crystal & symmetry & case & functional & remark & result & experiment \\
\hline
Sn₂FeCuO₆ & #146 & - & rigid-ion Morse (force field) & - & Hill-averaged shear modulus GH 77.49 GPa; VRH Young's modulus 196.7 GPa; single-crystal elastic constant C11 288.9 GPa; single-crystal elastic constant C12 100.6 GPa; single-crystal elastic constant C13 71.31 GPa; single-crystal elastic constant C33 227.3 GPa & - \\
SnSi₆C₇ & #160 & - & SevenNet-0+D3(BJ) (machine-learned potential) & - & Hill-averaged shear modulus GH 105.1 GPa; VRH Young's modulus 267.1 GPa; single-crystal elastic constant C11 333.3 GPa; single-crystal elastic constant C12 124.3 GPa; single-crystal elastic constant C13 110.1 GPa; single-crystal elastic constant C33 390.8 GPa & - \\
InScN₂ & #187 & - & PBEsol & - & Hill-averaged shear modulus GH 60.86 GPa; VRH Young's modulus 161.8 GPa; single-crystal elastic constant C11 222.9 GPa; single-crystal elastic constant C12 155.8 GPa; single-crystal elastic constant C13 103.3 GPa & - \\
Nb₂Ta₃P₅ & #8 & - & MACE-MPA-0 (machine-learned potential) & - & Hill-averaged shear modulus GH 111.6 GPa; VRH Young's modulus 280.0 GPa; polycrystalline Poisson's ratio ν (Hill average) 0.254; polycrystalline longitudinal elastic wave velocity vl 5.978 km/s; transverse acoustic velocity vT in polycrystalline form 3.432 km/s; θD from the mean sound velocity 455.4 K & - \\
AlGaSc₂O₆ & #8 & - & MACE-MPA-0 (machine-learned potential) & - & Hill-averaged shear modulus GH 70.07 GPa; VRH Young's modulus 176.4 GPa; polycrystalline Poisson's ratio ν (Hill average) 0.259; polycrystalline longitudinal elastic wave velocity vl 7.125 km/s; transverse acoustic velocity vT in polycrystalline form 4.065 km/s; θD from the mean sound velocity 603.5 K & - \\
Sn₂SSe & #166 & in the Pb₂SSe lattice & LDA & - & Hill-averaged shear modulus GH 32.50 GPa; VRH Young's modulus 79.79 GPa; single-crystal elastic constant C11 89.80 GPa; single-crystal elastic constant C12 22.98 GPa; single-crystal elastic constant C13 33.96 GPa; single-crystal elastic constant C33 77.63 GPa & - \\
Ni8CN & P4/mmm & - & MACE-MPA-0 (machine-learned potential) & - & Hill-averaged shear modulus GH 80.97 GPa; VRH Young's modulus 216.1 GPa; single-crystal elastic constant C11 371.3 GPa; single-crystal elastic constant C12 141.8 GPa; single-crystal elastic constant C13 139.6 GPa; single-crystal elastic constant C33 373.0 GPa & - \\
Al₂B₃N₄P & #44 & - & MACE-MPA-0+D3(BJ) (machine-learned potential) & - & Hill-averaged shear modulus GH 116.5 GPa; VRH Young's modulus 295.9 GPa; polycrystalline Poisson's ratio ν (Hill average) 0.269; theoretical Vickers hardness (Hv, empirical model) 17.60 GPa; polycrystalline longitudinal elastic wave velocity vl 10.56 km/s; transverse acoustic velocity vT in polycrystalline form 5.935 km/s & - \\
GaScN₂ & #123 & in the ScAlN₂ lattice & LDA & - & Hill-averaged shear modulus GH 176.9 GPa; VRH Young's modulus 438.2 GPa; single-crystal elastic constant C11 536.1 GPa; single-crystal elastic constant C12 140.0 GPa; single-crystal elastic constant C13 165.2 GPa; single-crystal elastic constant C33 502.6 GPa & - \\
cubic PbHfO3 & Pm-3m & - & PBEsol & - & Hill-averaged shear modulus GH 92.79 GPa; VRH Young's modulus 237.8 GPa; single-crystal elastic constant C11 357.7 GPa; single-crystal elastic constant C12 93.17 GPa; single-crystal elastic constant C44 72.96 GPa & - \\
Ag₂HOI & #62 & - & SevenNet-l3i5 (machine-learned potential) & - & Hill-averaged shear modulus GH 5.26 GPa; VRH Young's modulus 14.17 GPa; polycrystalline Poisson's ratio ν (Hill average) 0.347; polycrystalline longitudinal elastic wave velocity vl 2.127 km/s; transverse acoustic velocity vT in polycrystalline form 1.029 km/s; θD from the mean sound velocity 119.3 K & - \\
rock-salt BaO & #225 & - & PBE & - & Hill-averaged shear modulus GH 35.38 GPa; VRH Young's modulus 90.80 GPa; single-crystal elastic constant C11 116.7 GPa; single-crystal elastic constant C12 46.43 GPa; single-crystal elastic constant C44 35.56 GPa & shear modulus = 36.7 GPa (rock salt, 280 K, adiabatic, Hill average of single-crystal constants, ultrasonic pulse), C11 = 125.7 GPa (single crystal, 293 K, ultrasonic), C12 = 48.1 GPa (single crystal, 293 K, ultrasonic), C44 = 33.68 GPa (rock salt, 298 K) \\
Bi₂Te₃ & #166 & - & PET-OMat-S+D3(BJ) (machine-learned potential) & - & Hill-averaged shear modulus GH 17.74 GPa; VRH Young's modulus 46.57 GPa; single-crystal elastic constant C11 66.84 GPa; single-crystal elastic constant C12 24.53 GPa; single-crystal elastic constant C13 33.88 GPa; single-crystal elastic constant C33 54.26 GPa & shear modulus = 18 GPa (polycrystal, 300 K, resonant ultrasound), Young's modulus = 32 GPa, C11 = 68.47 GPa (single crystal, 300 K), C12 = 21.77 GPa (single crystal, 300 K), C13 = 27 GPa (280 K, ultrasound), C33 = 47.7 GPa (280 K, ultrasound) \\
Sn₂ZrBa₃O₉ & #123 & - & rigid-ion Morse (force field) & - & Hill-averaged shear modulus GH 97.13 GPa; VRH Young's modulus 243.0 GPa; polycrystalline Poisson's ratio ν (Hill average) 0.251; polycrystalline longitudinal elastic wave velocity vl 6.534 km/s; transverse acoustic velocity vT in polycrystalline form 3.767 km/s; θD from the mean sound velocity 512.9 K & - \\
marcasite-type RuAs₂ & - & - & r2SCAN+rVV10 & - & Hill-averaged shear modulus GH 121.8 GPa; VRH Young's modulus 294.6 GPa; polycrystalline Poisson's ratio ν (Hill average) 0.209; polycrystalline longitudinal elastic wave velocity vl 6.312 km/s; transverse acoustic velocity vT in polycrystalline form 3.830 km/s & - \\
Sr₃TeO₆ & #148 & - & CHGNet 0.3.0 (machine-learned potential) & - & Hill-averaged shear modulus GH 37.35 GPa; VRH Young's modulus 99.11 GPa; polycrystalline Poisson's ratio ν (Hill average) 0.327; polycrystalline longitudinal elastic wave velocity vl 5.281 km/s; transverse acoustic velocity vT in polycrystalline form 2.678 km/s; θD from the mean sound velocity 358.3 K & - \\
wurtzite ZnS & #186 & - & PBE & - & Hill-averaged shear modulus GH 32.67 GPa; VRH Young's modulus 84.80 GPa; single-crystal elastic constant C11 116.0 GPa; single-crystal elastic constant C12 52.02 GPa; single-crystal elastic constant C13 39.25 GPa & shear modulus = 33.3 GPa (single crystal), Young's modulus = 87.3 GPa (single crystal), C11 = 122 GPa (single crystal, ultrasonic), C12 = 59 GPa (single crystal, ultrasonic), C13 = 46 GPa (single crystal, ultrasonic) \\
Cd₂BaSb₂ & #164 & - & PET-MAD-S 1.6 (machine-learned potential) & - & Hill-averaged shear modulus GH 19.58 GPa; VRH Young's modulus 50.38 GPa; single-crystal elastic constant C11 75.44 GPa; single-crystal elastic constant C12 22.22 GPa; single-crystal elastic constant C13 23.99 GPa; single-crystal elastic constant C33 63.63 GPa & - \\
AlY₂ScN₄ & #111 & - & SevenNet-l3i5+D3(BJ) (machine-learned potential) & - & Hill-averaged shear modulus GH 38.44 GPa; VRH Young's modulus 105.1 GPa; single-crystal elastic constant C11 173.7 GPa; single-crystal elastic constant C12 110.7 GPa; single-crystal elastic constant C13 118.1 GPa; single-crystal elastic constant C33 147.4 GPa & - \\
AlScCu₂O₄ & #12 & - & PBE & - & Hill-averaged shear modulus GH 57.43 GPa; VRH Young's modulus 152.4 GPa; polycrystalline Poisson's ratio ν (Hill average) 0.327; polycrystalline longitudinal elastic wave velocity vl 6.916 km/s; transverse acoustic velocity vT in polycrystalline form 3.509 km/s & - \\
YGaIn₄N₆ & #8 & - & GFN1-xTB (tight binding) & - & Hill-averaged shear modulus GH 19.60 GPa; VRH Young's modulus 53.09 GPa; polycrystalline Poisson's ratio ν (Hill average) 0.354; polycrystalline longitudinal elastic wave velocity vl 3.471 km/s; transverse acoustic velocity vT in polycrystalline form 1.650 km/s; θD from the mean sound velocity 232.1 K & - \\
Al₃GaMg₂O₈ & #12 & - & MACE-MPA-0 (machine-learned potential) & - & Hill-averaged shear modulus GH 108.4 GPa; VRH Young's modulus 273.3 GPa; polycrystalline Poisson's ratio ν (Hill average) 0.260; polycrystalline longitudinal elastic wave velocity vl 9.200 km/s; transverse acoustic velocity vT in polycrystalline form 5.240 km/s; θD from the mean sound velocity 809.5 K & - \\
Al8P2As3Sb3 & P3m1 & - & MACE-MPA-0 (machine-learned potential) & - & Hill-averaged shear modulus GH 31.12 GPa; VRH Young's modulus 81.52 GPa; single-crystal elastic constant C11 109.7 GPa; single-crystal elastic constant C12 50.83 GPa; single-crystal elastic constant C13 47.17 GPa; single-crystal elastic constant C33 135.4 GPa & - \\
Al7P4As2Sb & Cm & - & GFN1-xTB (tight binding) & - & Hill-averaged shear modulus GH 31.94 GPa; VRH Young's modulus 83.13 GPa; polycrystalline Poisson's ratio ν (Hill average) 0.301; theoretical Vickers hardness (Hv, empirical model) 4.823 GPa; polycrystalline longitudinal elastic wave velocity vl 5.947 km/s; transverse acoustic velocity vT in polycrystalline form 3.171 km/s & - \\
Li3SbTe3S & R3m & - & SevenNet-l3i5 (machine-learned potential) & - & Hill-averaged shear modulus GH 5.20 GPa; VRH Young's modulus 13.52 GPa; single-crystal elastic constant C11 16.81 GPa; single-crystal elastic constant C12 9.51 GPa; single-crystal elastic constant C13 6.99 GPa; single-crystal elastic constant C33 21.18 GPa & - \\
VPb₂ScO₆ & #123 & - & PET-OMat-S (machine-learned potential) & - & Hill-averaged shear modulus GH 51.29 GPa; VRH Young's modulus 137.5 GPa; single-crystal elastic constant C11 248.5 GPa; single-crystal elastic constant C12 88.43 GPa; single-crystal elastic constant C13 88.97 GPa; single-crystal elastic constant C33 264.2 GPa & - \\
spinel Ga₂CdO₄ & #227 & - & PBE & - & Hill-averaged shear modulus GH 54.08 GPa; VRH Young's modulus 145.3 GPa; single-crystal elastic constant C11 192.0 GPa; single-crystal elastic constant C12 135.4 GPa; single-crystal elastic constant C44 83.26 GPa & - \\
HfGeSi₄N₈ & #216 & - & PET-MAD-S 1.6+D3(BJ) (machine-learned potential) & - & Hill-averaged shear modulus GH 143.8 GPa; VRH Young's modulus 364.4 GPa; single-crystal elastic constant C11 377.8 GPa; single-crystal elastic constant C12 201.3 GPa; single-crystal elastic constant C44 199.6 GPa; polycrystalline Poisson's ratio ν (Hill average) 0.267 & - \\
InB2N3 & P3m1 & - & PBEsol & doubtful & Hill-averaged shear modulus GH 106.6 GPa; VRH Young's modulus 277.4 GPa; single-crystal elastic constant C11 327.3 GPa; single-crystal elastic constant C12 168.8 GPa; single-crystal elastic constant C13 119.7 GPa; single-crystal elastic constant C33 685.5 GPa & - \\
Hg2STe & P3m1 & on the lattice of Cd2STe & PET-OMat-S+D3(BJ) (machine-learned potential) & - & Hill-averaged shear modulus GH 8.26 GPa; VRH Young's modulus 23.51 GPa; single-crystal elastic constant C11 63.60 GPa; single-crystal elastic constant C12 43.56 GPa; single-crystal elastic constant C13 40.75 GPa; single-crystal elastic constant C33 77.49 GPa & - \\
galena (PbS) & #225 & - & rev-vdW-DF2 & - & Hill-averaged shear modulus GH 31.69 GPa; VRH Young's modulus 80.14 GPa; single-crystal elastic constant C11 140.7 GPa; single-crystal elastic constant C12 14.75 GPa; single-crystal elastic constant C44 19.25 GPa & shear modulus = 31.9 GPa (295 K, Voigt-Reuss-Hill average of measured elastic constants), Young's modulus = 70.2 GPa (300 K, ultrasonic pulse-echo), C11 = 127 GPa (rock salt, 300 K), C12 = 28.9 GPa (galena, 298 K), C44 = 24.8 GPa (cubic) \\
Co₂RuNb & #123 & - & PET-OMat-S (machine-learned potential) & - & Hill-averaged shear modulus GH 114.4 GPa; VRH Young's modulus 293.3 GPa; single-crystal elastic constant C11 324.1 GPa; single-crystal elastic constant C12 202.1 GPa; single-crystal elastic constant C13 160.2 GPa; single-crystal elastic constant C33 327.2 GPa & - \\